Computed values

We ran LDA on CoTiCu2 (Pmmm) (same cell size and shape as CoNiCu2) and found that its magnetization M is 0.00 Bohr magnetons per atom.
When TlAlPAs (Pmn21) is calculated with PET-OMat-S (machine-learned potential), the volume per atom is 25.6 Å³ per atom.
We ran PBE on FeBi2SnO6 (Cm) (remark: not the ground state) and found that its volume per atom is 15.0 Å³ per atom.
We ran PBEsol on InGaPAs (Pmm2) and found that its softest optical mode frequency at q = 0 (negative if unstable) is 67.72 cm-1.
We ran PET-MAD-S 1.6 (machine-learned potential) on TlSe-type InTlTe2 (I4/mcm) and found that its volume per atom is 34.1 Å³ per atom. Experimentally, it has a volume of 32.28 Å³/atom (diffraction).
When InGaAl2S5O (P1) (biaxial ε∥ = +3%, (001) plane) is calculated with PBE+rVV10L, the calculated min. direct gap is 1.082 eV.
We ran LDA on Li4InVO6 (Cm) (remark: doubtful) and found that its mh* (harmonic average over directions) is 2.308 mₑ.
When SnGeTe2 (P4/mmm) (biaxial ε∥ = +2%, (100) plane) is calculated with PBEsol, the softest optical mode frequency at q = 0 (negative if unstable) is -100.2 cm-1.
We ran SevenNet-0 (machine-learned potential) on GeSi9 (R3m) (uniaxial ε_[1-100] = +2%, ε⊥ = 0) and found that its strain energy is 3.824 meV atom⁻¹ and its σ_uniaxial (tensile > 0) is 2.889 GPa.
When ZrCo2NiGe4 (Pm) (same cell size and shape as ZrPt2NiGe4) is calculated with PBE, the electronic density of states near the Fermi level (within about 0.2 eV) is 0.658 states/eV per atom.
We ran r²SCAN on TiMoRu3Ir3 (P4mm) and found that its electronic density of states near the Fermi level (within about 0.2 eV) is 0.787 states/eV per atom.
We ran PBE0@PBE on Sn2CO6 (C2) and found that its calculated band gap Eg is 3.67 eV.
We ran r²SCAN on AuInO2 (R-3m) and found that its calculated band gap Eg is 0.26 eV.
When HfTiVN3 (P3m1) is calculated with PBEsol, the electronic density of states near the Fermi level (within about 0.2 eV) is 0.477 states/eV per atom.
We ran PBEsol on ScBi2FeO6 (R3) (biaxially strained by +2.25% in the (0001) plane, cell otherwise fixed) (remark: not the ground state) and found that its softest optical mode frequency at q = 0 (negative if unstable) is 70.72 cm-1.
We ran PBE on half-Heusler TaFeSb (F-43m) (+3% axial strain in the [110] direction) and found that its volume per atom is 17.8 Å³ per atom.
When B20 NiSi is calculated with TPSS (remark: doubtful: it includes the strain energy of another functional's geometry), the formation energy from the elements is -0.46 eV/atom. Experimentally, NiSi (Pnma) has a formation enthalpy of -21.41 kcal/mol (298 K).
We ran PBE on an isolated sheet of HfSnSSe3 (in-plane εxx = εyy = +1.5%) (remark: doubtful) and found that its ionization energy is 5.89 eV.
When ZrSiC2 (P63mc) is calculated with PBE, the mh* (harmonic average over directions) is 0.235 mₑ.
We ran GLLB-SC on ilmenite NaBiO3 (remark: doubtful) and found that its mh* (harmonic average over directions) is 3.909 mₑ.
We ran PBEsol on TaZrN2 (P-6) and found that its electronic density of states near the Fermi level (within about 0.4 eV) is 0.359 states/eV per atom.
We ran PBEsol on an isolated sheet of InSbTe3 (in-plane εxx = εyy = +1.5%) and found that its calculated band gap Eg is 0.33 eV.
When Ce2CoAgIn (Pmc21) (biaxial ε∥ = -1%, (100) plane) is calculated with MACE-MPA-0 (machine-learned potential), the volume per atom is 22.7 Å³ per atom.
We ran MACE-MPA-0 (machine-learned potential) on Sc2In2GaN5 (R3m) (biaxial ε∥ = -0.5%, (0001) plane) and found that its strain energy is 0.754 meV atom⁻¹ and its mean in-plane stress (negative in compression) is -2.079 GPa.